PET-OMAD-S+D3(BJ) (machine-learned potential) run on PdRb₂C₂ [P3̄m1, No. 164] finished: volume = 24.5 A^3/atom; vs experiment: volume 26.30 Å³/atom (diffraction)
BLYP run on ordered Hf₀.₅Zr₀.₅O₂ [Pmmn, No. 59], 8 GPa finished: volume = 11.4 A^3/atom
PBE run on AlGa₅As₆ [P3m1, No. 156] finished: volume = 23.7 A^3/atom
PBE+U run on CrIrSr₄O₈ [Cmmm, No. 65] finished: volume = 14.0 A^3/atom
PBE run on Cr₂CaSrO₄ [I4/mmm, No. 139] (remark: not the ground state) finished: volume = 13.1 A^3/atom
PBEsol run on PbMg₂Sr [P4/mmm, No. 123] finished: volume = 29.5 A^3/atom
PET-MAD-S 1.6 (machine-learned potential) run on Hf3TiO8 [I-42m], +2.4% uniaxial strain along [110] finished: volume = 10.9 A^3/atom
PET-OMAD-S+D3(BJ) (machine-learned potential) run on Sc₄YN₅ [Immm, No. 71], under biaxial strain of +0.8% in the (001) plane finished: volume = 11.6 A^3/atom